First-principles data

When C2TlV (R3m, rhombohedral) is calculated with revPBE, the volume is 15.1 A^3/atom.
When ZrO2 (Pca21) (-2% biaxial strain in the (001) plane) is calculated with DFT-PBEsol, the calculated E_g is 3.83 eV. In experiments on unstrained ZrO2 (phase not stated), the band gap is 5.8 eV.
We ran DFT-r2SCAN on GeIrPdSi (Pm, monoclinic) and found that its mean density of states in a window of roughly ±0.2 eV centred on E_F is 0.179 states/eV per atom.
When Ba5O15TbV4 (P1, triclinic) is calculated with PBE+U, the volume is 13.8 A^3/atom.
When LaAs (lanthanum monoarsenide) (P63/mmc, hexagonal) (started as NiAs type) is calculated with DFT-r2SCAN, the volume is 30.7 A^3/atom. Experimentally, LaAs (Fm-3m) has a volume of 28.72 Å³/atom (diffraction).
When Cd3SSe3Zn (R3m, rhombohedral) is calculated with PET-OMat-S (machine-learned potential), the G_VRH is 18.39 GPa, the Young's modulus (Voigt–Reuss–Hill average) is 49.00 GPa, the elastic modulus C11 is 78.47 GPa, the elastic modulus C12 is 36.96 GPa, the elastic modulus C13 is 31.11 GPa and the elastic modulus C33 is 83.42 GPa.
When GeO (germanous oxide) (Cmc21, orthorhombic) (at 4 GPa) is calculated with rev-vdW-DF2, the a-axis lattice constant is 4.413 Å, the unit cell dimension b is 4.626 Å, the c-axis lattice parameter is 10.60 Å, the theoretical density is 5.441 g/cc, the average distance from each atom to its closest neighbor is 1.957 Å and the minimum first-shell distance around O is 1.956 Å.
We ran GFN1-xTB (tight binding) on GaB3P4 (Cm) and found that its G_VRH is 80.94 GPa, its Young's modulus (Voigt–Reuss–Hill average) is 199.1 GPa, its Poisson's ratio from the Hill-averaged bulk and shear moduli is 0.230, its theoretical Vickers hardness (H_v, empirical model) is 12.22 GPa, its longitudinal wave velocity of the polycrystalline aggregate is 8.447 km s⁻¹ and its S-wave velocity of the polycrystalline material is 5.003 km s⁻¹.